Calculated properties

Crystal & Space group & Case & Method & Result & experiment \\
\hline
Al2 La6 S14 Si1 & P3 & electrons as charge carriers & r²SCAN+SOC & maximum PF/τ at 300 K 6.5 ×10¹⁰ W/(m K² s); maximum PF/τ at 600 K 12 ×10¹⁰ W/(m K² s); maximum PF/τ at 900 K 14 ×10¹⁰ W/(m K² s) & - \\
GeSiSe3 & C2/m & - & HSE06+SOC & Seebeck coefficient α at 900 K without doping -387 μV/K & - \\
Ga1 Pt2 Sb1 Ti2 & I-42d & at a temperature of 300 K & r2SCAN meta-GGA & wavenumber below which vibrational modes carry 50% of the heat current 48 cm⁻¹; wavenumber below which vibrational modes carry 90% of the heat current 104 cm⁻¹ & - \\
B2 NiSi & Pm-3m & - & r2SCAN meta-GGA & phonon cutoff frequency 376 cm⁻¹; mean phonon frequency 208 cm⁻¹; Debye temperature θD from the average phonon frequency 400 K; largest phonon band gap 62 cm⁻¹; zero-point energy (ZPE) 38.7 meV/atom; heat capacity per unit mass at constant volume and 298 K 0.522 J g⁻¹ K⁻¹ & NiSi (Pnma): Debye temperature 497 K (single crystal, calorimetric, T^3 term of the low-temperature specific heat) \\